| Crystal | Space group | Method | Calculated band-gap energy [eV] | measured |
|---|---|---|---|---|
| orthorhombic V₂O₅ | Pmmn | DD-r2SCANH | 3.7 | optical gap = 2.35 eV (layered bulk V2O5, optical measurement from earlier literature) |
| SbBr₃Cl₂ | P6₃/mmc | hybrid DFT (HSE06) | 2.1 | - |
| MnTi₃O₆ | P1 | r2SCAN+U | 0.6 | - |
| SrCa₃MnO₅ | P2₁/m | r2SCAN+U | 3.2 | - |
| BaMgAs₂S₅ | C2 | r2SCAN+rVV10 | 2.4 | - |
| UCu₂Sn | P6₃/mmc | DFT-PBE | 0.0 | band gap = 0 eV (ZrPt2Al type, a metal, no gap) |
| K₂GeTeO₆ | P-31c | hybrid DFT (HSE06) | 4.9 | - |
| Cu₂CdHfTe₄ | I-42m | HSEsol | 1.5 | - |
| LiYZnAs₂ | P3m1 | hybrid DFT (HSE06) | 0.9 | - |
| CsTeO₂F | Cm | r2SCANh | 3.4 | - |
| Sr₃CaS₄ | R-3m | r2SCAN+rVV10 | 2.8 | - |
| MgCO3 | R32 | hybrid DFT (HSE06) | 7.0 | - |